radium sulfide (P6_3/mmc, hexagonal) was studied in r²SCAN, where its static dielectric constant κ equals 11.4.
Within HSE12s, Ta2ZrN3 (Ima2, orthorhombic) (on the lattice of Ta2NbN3) is found to have a calculated electronic band gap of 0.00 eV.
ScCuSe2 (P-42_1m, tetragonal) (on the lattice of ScCuS2) was studied in r2SCAN+D3(BJ) (remark: without LO-TO splitting), where its ω_max(Γ) equals 322 cm⁻¹.
Pt4Pd4ZnAg (C2/m, monoclinic) was studied in PET-MAD-S 1.6 (machine-learned potential), where its atomic volume equals 15.1 A^3/atom.
Sr2GeAl7 (P-4m2, tetragonal) was studied in HSE12, where its near-Fermi-level density of states (DOS, window half-width ≈ 0.2 eV) equals 0.197 states/eV per atom.
Within N12, Nb2V4N3 (C2) is found to have an atomic volume of 11.2 A^3/atom.
Within SevenNet-l3i5 (machine-learned potential), Ca2AlGaO5 (Cm) is found to have a transverse elastic wave velocity in the polycrystal of 3.912 km s⁻¹ and a Debye temperature (elastic) of 564.6 K.
In experiments on unstrained CaWO4 (I41/a), the static permittivity is 10.7 (powder, microwave permittivity measurement). tetragonal calcium tungstate (+1% uniaxial strain along [001]) was studied in r²SCAN, where its static dielectric constant κ equals 10.3.
Within LAK, NiPt2Zn (P4/mmm) (on the lattice of NiCu2Zn) is found to have a net magnetization of 0.24 μB per atom.
Tl3BiS4 (I4/mmm, tetragonal) was studied in LDA, where its formation energy equals -0.35 eV per atom.
Ba3Ti2O6 (I4/mmm) was studied in MACE-MPA-0 (machine-learned potential), where its bulk modulus equals 69 GPa.
Within r2SCAN+rVV10, PtGeSe2Te2 (P-1, triclinic) (remark: doubtful: it relaxed to a cell whose proportions differ from the given one's by over 8%) is found to have an atomic volume of 24.8 A^3/atom.
Within HSE06, Ba3GeO5 (P-43m, cubic) is found to have a formation energy of -2.51 eV per atom.
Within rev-vdW-DF2, ZnSiN2 (R3m) is found to have an elastic stiffness constant C13 of 87.29 GPa, an elastic stiffness constant C33 of 353.6 GPa, an elastic stiffness constant C44 of 75.56 GPa, a ν_VRH of 0.277, a vL (polycrystal) of 7.910 km s⁻¹ and a transverse elastic wave velocity in the polycrystal of 4.392 km s⁻¹.
B5N2As3 (R3m) (at 3 GPa) was studied in PET-OMat-S (machine-learned potential) (remark: without LO-TO splitting), where its ω_max(Γ) equals 1090 cm⁻¹.
Within r²SCAN, MgBePH (P3m1, trigonal) is found to have a density ρ of 2.245 g/cc, a mean nearest-neighbour distance of 1.807 Å, a cell parameter a of 3.572 Å, a cell length c of 4.371 Å and an average distance from the Mg site to its 3 nearest neighbors of 2.146 Å.